First-principles data

compound & symmetry & system & functional & remark & result & lab value \\
\hline
Bi1 Cl2 I1 & #5 & - & vdW-DF3-opt2 & - & energy of formation -0.9 eV per atom & - \\
Ca4CdO5 & I4/m & - & r2SCAN+rVV10 & - & hole self-trapping energy 0.32 eV; depth of the self-trapped hole's level 0.95 eV & - \\
Si: the Si(001) surface with 1 Cl, 1 F and 2 H added, structure e4e2f5 & - & - & r²SCAN & - & energy from the start 0.00 eV & - \\
SiO2 with the AFI framework at 250 K and 1 bar & - & CF4/N2 mixture, 10% CF4 & our DFT code (PBE-D4) & - & selectivity 45.2 & - \\
TiN/2.4 nm HfO2/0.7 nm SiO2 gate stack (cap plane: 1 Sc, contact plane: 4 W, 2nd plane: 2 O) & - & - & Tsu-Esaki tunnelling with the PBEsol/HSE06 barrier and PBEsol band mass & - & log10 of the gate leakage -6.53 A/cm² & - \\
K1 P2 Rh2 & #139 & - & r2SCAN+rVV10 & - & volume 20 Å³ per atom & volume 19.59 Å³/atom (diffraction) \\
Rb2CaMgCl6 & I4/m & gap: HSE06, wavelength: 589, thickness: 500 & r²SCAN & - & calculated Kane energy of the transition across the least direct gap 0.00 eV & - \\
cubic barium stannate & - & - & r²SCAN & - & net moment 0.0 μB per atom & - \\
Be-doped BP (10^19.45 cm⁻³) grown at 1100 °C with an anion share of 0.4 & - & - & VASP (PBEsol with hybrid band edges) & - & log10 of the holes per cm³ 19.45; log10 of the solubility per cm³ 19.02; supersaturation 0.248 eV & - \\
C3 La1 N3 & #225 & (210) surface & r2SCAN+rVV10 & perhaps lowered by a distortion & surface energy 0.5 J/m² & - \\
Cl2 O2 Sr2 Zn1 & #139 & gap: HSE06, wavelength: 589, thickness: 500 & r2SCAN with independent particles and HSE06's gap, at long wavelengths & - & long-wave refractive index by independent particles 1.85; long-wave birefringence by independent particles 0.015 & - \\
Ge2 O1 S1 & #4 & - & r2SCAN+D4 & - & volume 20 Å³ per atom & - \\